First-principles data

Compound & Space group & System & Theory & Remark & Result & experimental value \\
\hline
BN & Fmm2, No. 42 & -2% (010) biaxial strain & HSE06+BSE & - & ground-state direct-exciton binding energy 0.730 eV; lowest optically allowed excitonic transition energy 5.226 eV; refractive index at λ = 589 nm from the Bethe–Salpeter equation 2.180 & unstrained BN (hexagonal, P63/mmc): exciton binding energy 130 meV; unstrained BN (phase not stated): refractive index 2.1 \\
scheelite-type SrMoO4 & I41/a & - & HSE06+BSE & - & ground-state direct-exciton binding energy 1.750 eV; lowest optically allowed excitonic transition energy 3.852 eV; refractive index at λ = 589 nm from the Bethe–Salpeter equation 2.022 & refractive index 1.94 (scheelite, single crystal) \\
CaO$_{2}$ & Cmcm, No. 63 & +1.5% (001) biaxial strain & HSE06+BSE & - & ground-state direct-exciton binding energy 2.654 eV & - \\
ZnPbNa$_{2}$F$_{6}$ & Fm-3m, No. 225 & - & HSE06+BSE & - & ground-state direct-exciton binding energy 1.316 eV; lowest optically allowed excitonic transition energy 4.138 eV; refractive index at λ = 589 nm from the Bethe–Salpeter equation 1.707 & - \\
TiSrO$_{3}$ & P2$_{1}$/m, No. 11 & [001] axis strained uniaxially by +3% & HSE06+BSE & - & ground-state direct-exciton binding energy 1.801 eV; lowest optically allowed excitonic transition energy 4.310 eV; refractive index at λ = 589 nm from the Bethe–Salpeter equation 1.944 & unstrained TiSrO3 (cubic, Pm-3m): refractive index 2.38 (at 656.3 nm) \\
scheelite-type ZrSiO$_{4}$ & - & external pressure of 10 GPa & HSE06+BSE & - & ground-state direct-exciton binding energy 0.779 eV; lowest optically allowed excitonic transition energy 5.402 eV; refractive index at λ = 589 nm from the Bethe–Salpeter equation 2.111 & ZrSiO4 (zircon, I41/amd) at ambient pressure: refractive index 1.95 (average value) \\
AlNbO4 & I-4m2 & +2% biaxial strain in the (001) plane & HSE06+BSE & - & ground-state direct-exciton binding energy 0.528 eV; lowest optically allowed excitonic transition energy 2.773 eV; refractive index at λ = 589 nm from the Bethe–Salpeter equation 2.297 & - \\
LuYCsF$_{7}$ & Amm2, No. 38 & - & HSE06+BSE & doubtful & ground-state direct-exciton binding energy 3.937 eV; lowest optically allowed excitonic transition energy 5.497 eV; refractive index at λ = 589 nm from the Bethe–Salpeter equation 1.574 & - \\
zinc-blende BeS & - & - & HSE06+BSE & - & ground-state direct-exciton binding energy 0.413 eV; lowest optically allowed excitonic transition energy 6.365 eV; refractive index at λ = 589 nm from the Bethe–Salpeter equation 2.454 & - \\
CsHS & P2$_{1}$/m, No. 11 & - & HSE06+BSE & - & ground-state direct-exciton binding energy 1.271 eV; lowest optically allowed excitonic transition energy 3.001 eV; refractive index at λ = 589 nm from the Bethe–Salpeter equation 1.899 & - \\
MgCN$_{2}$ & P6$_{3}$/mmc, No. 194 & - & HSE06+BSE & - & ground-state direct-exciton binding energy 1.197 eV; refractive index at λ = 589 nm from the Bethe–Salpeter equation 1.893 & - \\
TiNaKF$_{6}$ & P312, No. 149 & +2% (10-10) biaxial strain & G0W0+BSE & - & ground-state direct-exciton binding energy 4.280 eV; lowest optically allowed excitonic transition energy 6.742 eV; refractive index at λ = 589 nm from the Bethe–Salpeter equation 1.422 & - \\
Ag2ScF5 & Immm & - & HSE06+BSE & - & ground-state direct-exciton binding energy 1.398 eV & - \\
Ba$_{2}$NaKBr$_{6}$ & R3, No. 146 & - & HSE06+BSE & - & ground-state direct-exciton binding energy 0.742 eV; lowest optically allowed excitonic transition energy 4.945 eV; refractive index at λ = 589 nm from the Bethe–Salpeter equation 1.827 & - \\
thortveitite-type Sc$_{2}$Si$_{2}$O$_{7}$ & - & - & HSE06+BSE & - & ground-state direct-exciton binding energy 1.154 eV; lowest optically allowed excitonic transition energy 5.807 eV; refractive index at λ = 589 nm from the Bethe–Salpeter equation 1.878 & refractive index 1.793 (thortveitite, single crystal, at 589 nm, middle principal value) \\
InBiO$_{3}$ & Pna2$_{1}$, No. 33 & - & HSE06+BSE & - & ground-state direct-exciton binding energy 0.412 eV; lowest optically allowed excitonic transition energy 3.928 eV; refractive index at λ = 589 nm from the Bethe–Salpeter equation 2.572 & - \\
InTlMgCl$_{4}$ & Cm, No. 8 & - & HSE06+BSE & - & ground-state direct-exciton binding energy 0.783 eV; lowest optically allowed excitonic transition energy 2.920 eV; refractive index at λ = 589 nm from the Bethe–Salpeter equation 2.332 & - \\
Ti$_{2}$In$_{2}$O$_{7}$ & C2/m, No. 12 & biaxially strained by -3% in the (001) plane, cell otherwise fixed & HSE06+BSE & - & ground-state direct-exciton binding energy 0.723 eV; lowest optically allowed excitonic transition energy 4.368 eV; refractive index at λ = 589 nm from the Bethe–Salpeter equation 2.141 & - \\
RbK2LaCl6 & R3 & +3% uniaxial strain along [0001] & HSE06+BSE & doubtful & ground-state direct-exciton binding energy 2.376 eV; lowest optically allowed excitonic transition energy 5.076 eV; refractive index at λ = 589 nm from the Bethe–Salpeter equation 1.686 & - \\
CuC4N3 & Ima2 & on the lattice of AgC4N3 & HSE06+BSE & - & ground-state direct-exciton binding energy 1.542 eV; lowest optically allowed excitonic transition energy 3.208 eV; refractive index at λ = 589 nm from the Bethe–Salpeter equation 2.119 & - \\
ScTaO4 & C2/c & -3.6% biaxial strain in the (001) plane & HSE06+BSE & - & ground-state direct-exciton binding energy 0.480 eV; lowest optically allowed excitonic transition energy 5.129 eV; refractive index at λ = 589 nm from the Bethe–Salpeter equation 2.309 & - \\
PbCsCO$_{3}$F & P-6m2, No. 187 & - & HSE06+BSE & - & ground-state direct-exciton binding energy 0.723 eV; refractive index at λ = 589 nm from the Bethe–Salpeter equation 2.031 & - \\
PNO$_{2}$F$_{6}$ & Cmmm, No. 65 & - & HSE06+BSE & - & ground-state direct-exciton binding energy 2.943 eV; lowest optically allowed excitonic transition energy 3.790 eV & - \\
TaGaO$_{4}$ & Cmmm, No. 65 & [010] axis strained uniaxially by +3% & HSE06+BSE & - & ground-state direct-exciton binding energy 0.458 eV; refractive index at λ = 589 nm from the Bethe–Salpeter equation 2.213 & - \\
InLuLaF$_{7}$ & Amm2, No. 38 & - & HSE06+BSE & doubtful & ground-state direct-exciton binding energy 0.972 eV; lowest optically allowed excitonic transition energy 4.379 eV; refractive index at λ = 589 nm from the Bethe–Salpeter equation 1.747 & - \\
ZrMgF$_{6}$ & C2/m, No. 12 & - & HSE06+BSE & - & ground-state direct-exciton binding energy 3.655 eV; lowest optically allowed excitonic transition energy 6.568 eV; refractive index at λ = 589 nm from the Bethe–Salpeter equation 1.485 & - \\
AgSnGaF6 & P312 & -3% biaxial strain in the (11-20) plane & HSE06+BSE & - & ground-state direct-exciton binding energy 1.609 eV & - \\
anticotunnite Li$_{2}$O & - & uniaxial strain ∥ [100]: +1.6%, transverse dimensions constant & HSE06+BSE & - & ground-state direct-exciton binding energy 0.935 eV; lowest optically allowed excitonic transition energy 6.504 eV; refractive index at λ = 589 nm from the Bethe–Salpeter equation 1.799 & unstrained Li2O (cubic, Fm-3m): refractive index 1.644 (at 589 nm, 298 K) \\
BaCaC2O6 & #11 & - & HSE06+BSE & - & ground-state direct-exciton binding energy 2.518 eV; refractive index at λ = 589 nm from the Bethe–Salpeter equation 1.744 & refractive index 1.525 (at 589 nm, least principal value, mineralogical optical data) \\
KTaO3 & R-3 & - & HSE06+BSE & - & ground-state direct-exciton binding energy 1.478 eV; lowest optically allowed excitonic transition energy 4.874 eV; refractive index at λ = 589 nm from the Bethe–Salpeter equation 1.971 & KTaO3 (Pm-3m): refractive index 2.152 (single crystal, refractive index at 1539 nm) \\
SrCO$_{3}$ & R3m, No. 160 & biaxially strained by -2.25% in the (11-20) plane, cell otherwise fixed & HSE06+BSE & - & ground-state direct-exciton binding energy 2.146 eV; refractive index at λ = 589 nm from the Bethe–Salpeter equation 1.777 & unstrained SrCO3 (Pnma): refractive index 1.61 (at 589 nm) \\
KF & Fm-3m & -1.6% biaxial strain in the (111) plane & HSE06+BSE & - & ground-state direct-exciton binding energy 1.657 eV; lowest optically allowed excitonic transition energy 6.515 eV; refractive index at λ = 589 nm from the Bethe–Salpeter equation 1.483 & unstrained KF (Fm-3m): exciton binding energy 900 meV (Frenkel exciton); unstrained KF (cubic, Fm-3m): refractive index 1.35 (at 589 nm) \\